Simulation summary

With PBE, we obtain for alpha-Sn (space group Fd-3m) a Hill-averaged Poisson ratio of 0.266, a Vickers hardness H<sub>V</sub> from an empirical formula of 3.060 GPa, a longitudinal wave velocity of the polycrystalline aggregate of 3.433 km s⁻¹, an aggregate shear-wave velocity V<sub>S</sub> of 1.938 km s⁻¹ and a Θ<sub>D</sub> (elastic) of 193.4 K. As measured, it has a Debye temperature of 210 K (gray, calorimetric, low-temperature limit). As measured, Sn (I41/amd) has a Poisson's ratio of 0.33 (293 K, annealed), a Vickers hardness of 0.049 GPa (typical value), a longitudinal speed of sound of 3.32 km/s (polycrystal, 295 K) and a transverse speed of sound of 1670 m/s (298 K, rolled).
With PBE, we obtain for RuPtCu2Al8 (space group C2) (+0.5% biaxial strain in the (001) plane) a lattice constant a of 7.980 angstrom, a lattice parameter b of 6.075 angstrom, a cell length c of 7.850 angstrom, a calculated density of 5.681 g/cm3, a nearest-neighbor distance averaged over all atoms of 2.556 angstrom and a minimum distance from Cu to its nearest neighbors of 2.514 angstrom.
Calculations on CdZnS<sub>2</sub> (space group P-4m2, No. 115) with PET-MAD-S 1.6 (machine-learned potential) yield a bulk elastic modulus of 67 GPa.
Calculations on Al2NP (space group P-4m2) (+1.6% biaxial strain in the (110) plane) with PET-OMAD-S (machine-learned potential) yield a cell volume per atom of 15.0 Å3/atom.
Calculations on ScGaBN<sub>3</sub> (space group P-3m1, No. 164) with PBEsol yield a theoretical minimum direct energy gap of 0.733 eV.
Calculations on FeB-type YNi (space group Pnma) (+1.6% biaxial strain in the (001) plane) with WC yield a theoretical E<sub>g</sub> of 0.00 eV.
With RPBE, we obtain for SiGe (space group I-4m2) a hole effective mass (harmonic mean over directions) of 0.126 mₑ.
Calculations on Li<sub>3</sub>Ga (space group Fm-3m, No. 225) with r2SCAN yield a density of electronic states g(E) within roughly 0.2 eV on either side of the Fermi level of 0.377 states/eV per atom and an average v<sub>F</sub> of 8.531 10⁵ m/s.
With PBEsol, we obtain for LiSb2 (space group Cmcm) a cell volume per atom of 23.5 Å3/atom.
With RPBE, we obtain for a two-dimensional (2D) nanosheet of Mo<sub>2</sub>SSe<sub>3</sub> a hole effective mass (harmonic mean over directions) of 0.638 mₑ.
Calculations on Ba<sub>3</sub>Gd<sub>2</sub>Al<sub>5</sub>Sn (space group P-6m2, No. 187) with PBE+U yield a cell volume per atom of 29.5 Å3/atom.
With PW91, we obtain for TlGaPAs (space group R3m, No. 160) a ΔH<sub>f</sub> of -0.04 eV/atom.
With PBE, we obtain for SiGe<sub>3</sub>O<sub>8</sub> (space group Immm, No. 71) an average electron effective mass of 0.28 mₑ.
Calculations on YGaN<sub>2</sub> (space group P3m1, No. 156) with PBEsol (remark: doubtful) yield a mean electronic dielectric constant ε<sub>∞</sub> of 7.362 and a directionally averaged long-wavelength refractive index of 2.713.
With PET-OMat-S+D3(BJ) (machine-learned potential), we obtain for W<sub>4</sub>Se<sub>7</sub>Te (space group Cm, No. 8) (biaxially strained by +2.4% in the (100) plane) a cell volume per atom of 21.4 Å3/atom.
With PBEsol, we obtain for Fe3ZnC (space group Pm-3m) a total magnetic moment per atom of 0.81 μ_B/atom.
With PET-MAD-S 1.6 (machine-learned potential), we obtain for PbBi2Te4 (space group I-4m2) a cell volume per atom of 36.7 Å3/atom.
With SevenNet-0+D3(BJ) (machine-learned potential), we obtain for Sc<sub>2</sub>InN<sub>3</sub> (space group Immm, No. 71) an isotropic shear modulus μ (Hill approximation) of 100.2 GPa, an E<sub>VRH</sub> of 255.6 GPa, a Hill-averaged Poisson ratio of 0.276, a longitudinal wave velocity of the polycrystalline aggregate of 7.425 km s⁻¹, an aggregate shear-wave velocity V<sub>S</sub> of 4.133 km s⁻¹ and a Θ<sub>D</sub> (elastic) of 604.5 K.
With r2SCAN, we obtain for Pb3HfTi2O9 (space group Cmmm) (at 6 GPa) a cell volume per atom of 12.5 Å3/atom.
Calculations on Ga<sub>2</sub>InAsSb<sub>2</sub> (space group I-4m2, No. 119) with PBEsol yield a calculated density of 6.944 g/cm3, a nearest-neighbor distance averaged over all atoms of 2.850 angstrom, a lattice constant a of 5.501 angstrom, a cell length c of 9.050 angstrom and an average distance from the In site to its 6 nearest neighbors of 2.903 angstrom.
Calculations on body-centered cubic rubidium with PBE+D3(BJ) yield a density of electronic states g(E) within roughly 0.2 eV on either side of the Fermi level of 0.890 states/eV per atom and an average v<sub>F</sub> of 7.295 10⁵ m/s.
Calculations on α′-Ag3In (space group Pm-3m) (+0.5% biaxial strain in the (110) plane) with PBEsol yield a density of electronic states g(E) within roughly 0.2 eV on either side of the Fermi level of 0.290 states/eV per atom, an average v<sub>F</sub> of 12.40 10⁵ m/s, an E(ε) − E(0) of 0.469 meV per atom and a mean in-plane stress (negative in compression) of 0.825 GPa.
Calculations on BaTi<sub>2</sub>Sb<sub>2</sub>S (space group P4/mmm, No. 123) (uniaxial [001] strain of +1.6%) with LDA yield a density of electronic states g(E) within roughly 0.2 eV on either side of the Fermi level of 1.147 states/eV per atom and a largest local magnetic moment (spin contribution) of 0.000 μ_B.
Calculations on a two-dimensional (2D) nanosheet of SrBiS<sub>2</sub>F with LAK yield a ΔH<sub>f</sub> of -2.01 eV/atom.